First-principles data

At the DFT (r2SCAN) level, lithium magnesium beryllium nitride (LiMgBe3N3) in R-3m, rhombohedral shows an atomic volume of 7.4 Å^3/atom.

According to DFT (r2SCAN), Ba4Bi2Sb2O11 in Pm, monoclinic has an atomic volume of 16.5 Å^3/atom.

Measurements on NiSe2 (Pa-3) find a volume of 17.67 Å³/atom (diffraction). At the r2SCAN+rVV10 level, nickel selenide (NiSe2) in P-1, triclinic shows an atomic volume of 18.3 Å^3/atom.

According to DFT (r2SCAN), zirconium tantalum carbide (ZrTa3C4) in R-3m, rhombohedral has an atomic volume of 11.5 Å^3/atom.

Experimentally, BaZnSi (P63/mmc) has a volume of 26.90 Å³/atom (diffraction). According to DFT (PBE), barium zinc silicide (BaZnSi) in P4/nmm, tetragonal has an atomic volume of 26.0 Å^3/atom.

According to DFT (r2SCAN), LiMgBO3 in C2/c, monoclinic has an atomic volume of 9.4 Å^3/atom.

At the DFT (r2SCAN) level, thorium technetium silicide (ThTc2Si2) in I4/mmm, tetragonal shows an atomic volume of 17.8 Å^3/atom.

According to r2SCAN+rVV10, La3AsS3 in C2, monoclinic has an atomic volume of 24.6 Å^3/atom.

According to DFT (PBE), the La-Y compound LaY3 in Pm-3m, cubic has an atomic volume of 33.7 Å^3/atom.

At the DFT (r2SCAN) level, Be15GeS16 in I-43m, cubic shows an atomic volume of 15.1 Å^3/atom.

At the DFT (r2SCAN) level, barium strontium niobium oxide (Ba3Sr2Nb4O15) in P-3m1, trigonal shows an atomic volume of 14.0 Å^3/atom.

At the DFT (r2SCAN) level, copper tin sulfide (Cu3SnS4) in P-43m, cubic shows an atomic volume of 19.2 Å^3/atom.

At the DFT (r2SCAN) level, NdMgSn in Pnma shows an atomic volume of 27.0 Å^3/atom.

Experiment gives ZrGeTe (P4/nmm) a volume of 21.42 Å³/atom (diffraction). According to DFT (PBEsol), ZrGeTe in P4/nmm, tetragonal has an atomic volume of 21.1 Å^3/atom.

At the r2SCAN+rVV10 level, sodium barium antimonide (NaBaSb) in P4/nmm, tetragonal shows an atomic volume of 34.9 Å^3/atom.

According to DFT (r2SCAN), rhodium telluride (Rh3Te8) in R-3, rhombohedral has an atomic volume of 25.0 Å^3/atom.